DFT results

Sr₂Bi₂O₅ [#62] (structure relaxed at the r²SCAN level) was studied in evGW0, where its computed least direct gap equals 4.21 eV.
Within CAM-B3LYP, antifluorite Mg₂Ge (structure relaxed at the r²SCAN level) is found to have a computed least direct gap of 4.09 eV. Experiment gives it a smallest direct gap of 1.6 eV (fluorite, Γ15 to Γ1 transition, from optical spectra).
Within optB88-vdW, chalcopyrite AgInS₂ is found to have a computed least direct gap of 0.25 eV. When it is measured, the band gap is 1.87 eV (300 K).
Within B3LYP, t-ZrO₂ is found to have a computed least direct gap of 6.07 eV. Measurements on ZrO2 (tetragonal, P42/nmc) find a smallest direct gap of 5.87 eV (film, nanostructure, 5 nm layers in Al2O3 nanolaminate, Al2O3 absorption subtracted, optical transmission and reflection).
lacunar spinel GaV₄Se₈ [#216] was studied in r2SCANh, where its computed least direct gap equals 1.04 eV. In experiments on it, the band gap is 0.17 eV (cubic lacunar spinel, single crystal, 300 K, infrared reflectivity).
Within HSEsol, M'-YTaO₄ is found to have a computed least direct gap of 6.14 eV. Experiment gives YTaO4 (C2/c) a band gap of 5.0 eV (transmittance).
Within r2SCAN0, RuIn₃ [#136] (structure relaxed at the r²SCAN level) is found to have a computed least direct gap of 1.82 eV.
ZnTe [F-43m] (on the r2SCAN+rVV10 structure) was studied in HLE17, where its computed least direct gap equals 1.94 eV. Experiment gives it a band gap of 2.26 eV (cubic, 300 K).
Within HSE06, zircon-type LuVO₄ is found to have a computed least direct gap of 4.59 eV. Measurements on it find a band gap of 3.79 eV (normal-incidence reflectance maximum).
Within G0W0 from HSE06, KSi₂P₃ [#15] (structure relaxed at the r²SCAN level) is found to have a computed least direct gap of 2.23 eV.
Within HSE06, orthorhombic I (lattice parameters and atomic positions from r2SCAN+rVV10) is found to have a computed least direct gap of 1.97 eV. In experiments on it, the band gap is 1.3 eV.
CsYZnSe₃ [#63] (lattice parameters and atomic positions from r2SCAN+rVV10) was studied in G0W0 from r2SCAN, where its computed least direct gap equals 3.85 eV. As measured, it has a band gap of 2.41 eV ((010) face, optical).
LiBaB₉O₁₅ [#167] (structure relaxed at the r²SCAN level) was studied in G0W0 from HSE06, where its computed least direct gap equals 9.46 eV.
Within DD-RSH-CAM with spin-orbit coupling, Sr₃Cu₂Sc₂O₅S₂ [#139] (structure relaxed at the r²SCAN level) is found to have a computed least direct gap of 4.05 eV. As measured, Sr3Cu2Sc2O5S2 (I4/mmm) has an optical gap of 3.1 eV (at an unstated temperature).
Within QSGW with the vertex, SrIn2O4 [Pnma] (on the r2SCAN structure) is found to have a computed least direct gap of 4.90 eV. Experiment gives it a band gap of 3.67 eV (orthorhombic, powder, diffuse reflectance).
Within LC-ωPBE, K3SmGa3B12S12I [P6322] (on the r2SCAN structure) (remark: 4f levels left out) is found to have a computed least direct gap of 8.53 eV. When K3SmGa3B12S12I (P6322) is measured, the optical gap is 2.35 eV (diffuse reflectance).